First-principles data

## Hf4AsSnN2 [P-6m2, #187]
PBEsol results
remark: without LO-TO splitting
highest phonon wavenumber at q = 0 (without LO–TO splitting): 513 cm-1

## CaMg2Cd3 [P4/mmm, #123]
optPBE-vdW results
remark: without LO-TO splitting
highest phonon wavenumber at q = 0 (without LO–TO splitting): 182 cm-1

## CrB-type yttrium monosilicide
LDA results
remark: without LO-TO splitting
highest phonon wavenumber at q = 0 (without LO–TO splitting): 351 cm-1

## MgLaCu2 [Fm-3m, #225], +3.6% biaxial strain in the (111) plane, other dimensions held
HSE12s results
remark: without LO-TO splitting
highest phonon wavenumber at q = 0 (without LO–TO splitting): 195 cm-1

## ordered In0.5Ga0.5Te [I4/mcm, #140], -1.5% uniaxial strain along [100], other dimensions held
PBEsol results
remark: without LO-TO splitting
highest phonon wavenumber at q = 0 (without LO–TO splitting): 219 cm-1

## Hf2RuPd [P4/mmm]
PBEsol results
remark: without LO-TO splitting
highest phonon wavenumber at q = 0 (without LO–TO splitting): 177 cm-1

## HfSiO4 [I41/amd]
r2SCAN results
remark: without LO-TO splitting
highest phonon wavenumber at q = 0 (without LO–TO splitting): 1026 cm-1
measured: highest zone-centre phonon = 1022 cm⁻¹ (powder, Raman spectroscopy)

## ordered WSe0.5STe0.5 [Cm, #8], -1% uniaxial strain along [001]
rVV10 results
remark: without LO-TO splitting
highest phonon wavenumber at q = 0 (without LO–TO splitting): 393 cm-1